Computed values

crystal	space group	system	theory	remark	result	measured
Nb3Te	Pm-3n	-	vdW-DF3-opt2	-	volume 18.2 Å³ per atom	-
hexagonal columbium	#194	-	r2SCAN+rVV10	-	density of states within about 0.4 eV of the Fermi level 0.788 states/eV per atom	-
monoclinic Ge$_4$SiSn	#6	Si$_\text{Ge}$[0] defect (site 2 of 8), calculated in a cell of 24 atoms	HSE03	-	density of states within about 0.4 eV of the Fermi level 0.027 states/eV per atom	-
cubic Sn$_2$Zn	#225	H$_\text{i}$[0] defect, 24-atom supercell, Sn-rich conditions	DFT-r2SCAN	-	formation energy 1.13 eV	-
cubic CuSbSn	#216	Cd$_\text{Cu}$ defect, 1 in every 8 substituted	DFT-HSE06	-	computed gap between filled and empty levels 0.000 eV	-
tetragonal BClCuH$_4$O$_4$	#85	Cl$_\text{Cu}$[0] defect, 44-atom cell, μ$_i$ = μ$_i$(pure element)	DFT-r2SCAN	-	formation energy 5.54 eV	-
rhombohedral CoNi$_3$Si$_4$	#146	Ni$_\text{Si}$[0] defect (next to 2 Co, 5 Ni and 6 Si), 32-atom cell, μ$_i$ = μ$_i$(pure element)	DFT-PBEsol	-	formation energy -0.55 eV	-
(11$\bar{2}$0) rhombohedral AgI$_5$Na$_4$ surface	#166	4.5 Å thin film	DFT-r2SCAN	-	surface energy 0.19 J/m²	-
Ga5Al3N4P4	R3m	As substituting for N (site 2 of 4), 1 in 12	rVV10	doubtful: it includes the strain energy of another functional's geometry	substitution energy 0.25 eV	-
trigonal Bi$_4$GeSe$_7$	#164	Br$_\text{Se}$ defect (site 1 of 4), 1 in every 21 substituted	rev-vdW-DF2	-	substitution energy -0.04 eV	-
chalcopyrite cadmium germanium diphosphide	-	-	SevenNet-0 (machine-learned potential)	-	volume 23.2 Å³ per atom	volume = 22.15 Å³/atom (diffraction)
(100) tetragonal AlGaS$_4$Sr surface	#125	11.0 Å thin film	PBEsol+D3(BJ)	-	electron affinity 3.64 eV	-
tetragonal Ga$_5$NP$_4$	#82	-	DFT-r2SCAN	-	formation energy -0.47 eV per atom	-
(100) monoclinic Au$_3$Sn$_4$ surface	#12	11.3 Å thin film	DFT-r2SCAN	-	density of states within about 0.2 eV of the Fermi level 0.369 states/eV per atom	-
orthorhombic In$_3$Ni$_2$Sb	#42	-	optPBE-vdW	-	density of states within about 0.4 eV of the Fermi level 0.483 states/eV per atom	-
tetragonal Hf$_2$ScSi$_2$	#127	-	MACE-MPA-0 (machine-learned potential)	-	volume 18.1 Å³ per atom	-